DFT results

Within DFT-HSE06, MgB4 [Pnma] is found to have a lattice parameter a of 5.450 Å, a b of 4.373 Å, a c lattice constant of 7.406 Å, a theoretical density of 2.542 g/cm3, a mean nearest-neighbour distance of 1.832 Å and a min. Mg–1NN distance of 2.362 Å. Measurements on it find a = 5.464, b = 4.428, c = 7.472 Å (diffraction, on the paper's own axes) and a density of 2.495 g/cm³ (pycnometry).
Ga2InNAs2 [P3m1] was studied in DFT-PBEsol, where its atomic volume equals 20.3 Å³ per atom.